| formula | space group | functional | atomic volume [Å³ per atom] | experiment |
|---|---|---|---|---|
| Ni3PtGe2Si2 | Pm | PBE | 13.8 | - |
| zinc-blende AsIn | - | PET-MAD-S 1.6 (machine-learned potential) | 28.4 | volume 27.79 Å³/atom (diffraction) |
| ZrTiSi2Ge2 | P2 | r2SCAN | 16.2 | - |
| Mo2RuW3 | Amm2 | r2SCAN | 15.6 | - |
| C3Ge5Si2 | R3m | PET-OMat-S (machine-learned potential) | 15.4 | - |
| SeTeZr | P3m1 | PBE+D3(BJ) | 26.5 | - |
| GaLiS2 | Pmn21 | MACE-MPA-0+D3(BJ) (machine-learned potential) | 19.7 | GaLiS2 (Pna21): volume 20.01 Å³/atom (diffraction) |
| tetragonal Si2W | I4/mmm | MACE-MPA-0 (machine-learned potential) | 13.5 | volume 13.48 Å³/atom (diffraction) |
| trigonal GeSb2Te4 | - | MACE-MPA-0 (machine-learned potential) | 30.4 | - |
| Cl2N2NbSb | R3m | SevenNet-0+D3(BJ) (machine-learned potential) | 17.9 | - |
| face-centered cubic Ru | - | PBEsol | 13.4 | Ru (P63/mmc): volume 13.57 Å³/atom (diffraction) |
| GeO6Si2 | C222 | SevenNet-l3i5 (machine-learned potential) | 14.9 | - |